Calculated properties

With r2SCAN+D4, we obtain for GaAlAsSb (P3m1) a hole conductivity effective mass (directional harmonic mean) of 0.171 m0. With r2SCAN+SOC, we obtain for YMgRh$_2$Ge$_2$ (P$\bar{3}$m1, #164) an enthalpy of formation of -0.8 eV/atom. Calculations on Cs$_3$RbNa$_2$Sb$_2$ (P3m1, #156) with GGA-PBEsol yield an enthalpy of formation of -0.4 eV/atom. With rigid-ion Morse (force field), we obtain for K2NiF4-type Ca2SiO4 (I4/mmm) (+2% biaxial strain in the (100) plane, other dimensions held) a ΔE vs. the undeformed cell of 10.06 meV atom⁻¹ and a mean in-plane stress σ$_∥$ (positive = tensile) of 6.930 GPa. With GGA-PBEsol, we obtain for MgAg$_2$SiS$_4$ (P$\bar{4}$2m, #111) a calculated smallest direct gap of 1.540 eV. Calculations on WIr5Al4 (P4/mmm) with HSE06 yield an enthalpy of formation of -1.0 eV/atom. With r²SCAN, we obtain for La$_2$PdIrIn$_4$ (Amm2, #38) an a of 7.833 Å, a lattice constant b of 4.559 Å, a lattice parameter c of 10.57 Å, a crystallographic density D$_x$ of 9.114 g/cm^3 and a mean nearest-neighbour (NN) spacing of 2.844 Å. With GGA-PBEsol, we obtain for scandium(III) telluride (Sc$_2$Te$_3$) (C2/c, #15) (at 2 GPa) a cell volume per atom of 27 Å³/atom. Measurements on Sc2Te3 (Fddd) at ambient pressure find a volume of 29.41 Å³/atom (298 K, diffraction). With PET-OMat-S (machine-learned potential), we obtain for Co$_3$Si (Fm$\bar{3}$m, #225) (remark: without LO-TO splitting) a maximum zone-center phonon frequency (no LO-TO splitting) of 307 cm-1. With HSE06, we obtain for NbNi$_2$Si$_2$ (I4/mmm, #139) a bulk modulus K of 212 GPa. Calculations on Y$_2$HfN (Immm, #71) with GGA-PBEsol (remark: without LO-TO splitting) yield a maximum zone-center phonon frequency (no LO-TO splitting) of 479 cm-1. Calculations on Cd$_8$S$_6$TeSe (Pm, #6) with vdW-DF3-opt1 yield an enthalpy of formation of -0.6 eV/atom.